With LDA, we obtain for intermetallic SrCo2 (Fd-3m, No. 227) a volume of 15.4 Å³/atom. Calculations on NaAlTe2 (I4/mcm) (-1% biaxial strain in the (001) plane) with PET-OMAD-S (machine-learned potential) yield a volume of 27.6 Å³/atom. In experiments on unstrained InTlSe2 (I4/mcm), the volume is 27.90 Å³/atom (diffraction). Calculations on indium thallium selenide (InTlSe2) (I4/mcm, No. 140) (-0.75% equibiaxial strain in (001)) with PET-OMAD-S (machine-learned potential) yield a volume of 25.7 Å³/atom. Calculations on Ru2NiGe2Si (P3m1, No. 156) with MACE-MPA-0 (machine-learned potential) yield a volume of 13.2 Å³/atom. With rev-vdW-DF2, we obtain for Sc2Ge2Te5 (P-3m1, No. 164) (ordering with P-3m1 symmetry, 0% of pairs unlike) a volume of 27.6 Å³/atom. Experimentally, Sc3PbB (Pm-3m) at ambient pressure has a volume of 19.75 Å³/atom (diffraction). With LDA, we obtain for Sc3PbB (Pm-3m) (at 6 GPa) a volume of 18.0 Å³/atom. With rev-vdW-DF2, we obtain for Si4C3Ge (P3m1) a volume of 13.4 Å³/atom. With r2SCAN+D4, we obtain for In2Ga2SSe3 (P3m1, No. 156) (uniaxial strain ∥ [1-100]: +0.5%) a volume of 26.4 Å³/atom. Experimentally, Ti3Au (Pm-3m) has a volume of 17.83 Å³/atom (diffraction). With GGA-PBEsol, we obtain for alpha-Ti3Au a volume of 16.2 Å³/atom. With GGA-PBE, we obtain for ZrTi3Si3Ge (Pm) (-0.75% biaxial strain in the (010) plane) a volume of 15.9 Å³/atom. With SevenNet-0 (machine-learned potential), we obtain for TaNbAs2P2 (Cm, No. 8) a volume of 17.5 Å³/atom. Calculations on CoMoS2Se2 (Cm, No. 8) with LDA yield a volume of 17.3 Å³/atom.